Crystal  Symmetry  Case  Method  Remark  Result  expt.
HfTiCN  P4/mmm  (001)-plane biaxial strain: +2.25%  MACE-MPA-0 (machine-learned potential)  -  elastic strain energy 21.57 meV/atom; mean in-plane stress σ$_∥$ (positive = tensile) 13.25 GPa  -
TiSiO4  P-6m2  +0.5% uniaxial strain along [11-20]  PET-OMat-S (machine-learned potential)  -  elastic strain energy 0.129 meV/atom; uniaxial stress (tension positive) 0.395 GPa  -
ZrSnGeSi3N8  R3m  +2.4% uniaxial strain along [0001], other dimensions held  r2SCAN  -  average nearest-neighbor distance ⟨d$_{NN}$⟩ 1.916 Å; shortest bond length from Ge to its first coordination sphere 1.857 Å; distance from germanium to the furthest atom in its first coordination sphere 1.857 Å  -
scandium monotelluride (ScTe)  P6$_3$/mmc  uniaxial strain ε = +1.5% along [11-20]  PET-OMAD-S (machine-learned potential)  -  volume per atom 24 Å^3/atom  unstrained ScTe (P63/mmc): volume 24.71 Å³/atom (293 K, diffraction)
Sn3Sb4  I-43d  at 20 GPa  PET-OMAD-S (machine-learned potential)  -  volume per atom 22 Å^3/atom  -
ordered Sn$_{0.25}$Ge$_{0.125}$Si$_{0.625}$  Cm  -  PBE  -  compression modulus 64 GPa  -
NdPd2Si2  #139  +1.6% biaxial strain parallel to (001)  PBEsol  doubtful: the run may have ended in a false, metastable or unconverged electronic or spin state  average DOS within approximately ±0.2 eV of the Fermi level 1.980 states/eV per atom; spin polarization near the Fermi level 70.23 %; maximum local spin moment 3.015 Bohr magnetons; elastic strain energy 15.95 meV/atom  -
AlGa$_3$B$_2$N$_6$  P-6m2  -  vdW-DF-cx  doubtful: it includes the strain energy of another functional's geometry  heat of formation -0.2 eV/atom  -
ordered CdS$_{0.5}$Se$_{0.5}$  P4/mmm  uniaxially strained by +1.6% along [001], zero transverse strain  PBEsol+D3  without LO-TO splitting  highest Γ-point phonon frequency 201 cm^-1  -
Ir$_2$CoSi$_6$  I4/mmm  -  PET-OMat-S (machine-learned potential)  -  volume per atom 15 Å^3/atom  -
gallium monoarsenide (GaAs)  -  -  HSE06  -  computed E$_g$^dir 0.923 eV  band gap 1.43 eV (bulk)
L10 iron platinum  P4/mmm  under 1.5 GPa pressure  EAM (force field)  -  volume per atom 13 Å^3/atom  FePt (P4/mmm) at ambient pressure: volume 13.80 Å³/atom (diffraction)
Sn$_6$CdCaS$_8$  P-42m  -  r2SCAN  -  heat of formation -0.4 eV/atom  -
ZnMg$_5$O$_6$  Cmmm  under 2.5 GPa pressure  r2SCAN  -  average electron effective mass 0.35 m_e  -
ordered Na$_{0.25}$Li$_{0.75}$H  Pmmm  +1.5% equibiaxial strain in (100), other strain components zero  PBE  -  minimum optical phonon frequency ω$_{min}$ at the Γ point (imaginary modes negative) 155.2 cm^-1; ⟨ε$_∞$⟩ 3.801; n$_{avg}$ (long-wavelength limit, mean over directions) 1.950  -
Sb$_2$S$_2$Te  I4/mmm  under 4 GPa pressure  PBE  -  volume per atom 24 Å^3/atom  -
Al$_4$Ni$_2$NbTa  Cm  under 5 GPa pressure  LAK  -  average DOS within approximately ±0.2 eV of the Fermi level 0.704 states/eV per atom  -
Ga$_4$PN$_3$  P-43m  under 15 GPa pressure  PBE  -  computed VBM–CBM gap 0.0 eV  -
ordered Sn$_{0.5}$Si$_{0.5}$O$_2$  Cmmm  shear strain of +4.5% between the [001] and [010] directions  PBEsol  -  directionally averaged hole effective mass (harmonic mean) 1.333 m_e; elastic strain energy 5.126 meV/atom; tangential stress 3.623 GPa  -
Sn$_2$Ni$_3$Ag$_3$  Pmm2  -  AM05  -  volume per atom 15 Å^3/atom  -
GaLi$_2$  P6$_3$/mmc  -  revPBE  -  heat of formation -0.2 eV/atom  GaLi2 (Cmcm): formation enthalpy -73.8 kJ/mol (by direct reaction calorimetry)
WC-type MoN  P-6m2  +2.4% biaxial strain in the (0001) plane, other dimensions held  PET-MAD-S 1.6 (machine-learned potential)  -  elastic strain energy 20.94 meV/atom; mean in-plane stress σ$_∥$ (positive = tensile) 13.45 GPa  -
Sn3Ge3Si2  Pmm2  -  PET-OMat-S (machine-learned potential)  -  volume per atom 27 Å^3/atom  -
In$_3$Eu$_2$Ca$_2$Ge$_4$  C2/m  -  PBE+U  -  net spin moment 0.0 μ_B/atom  -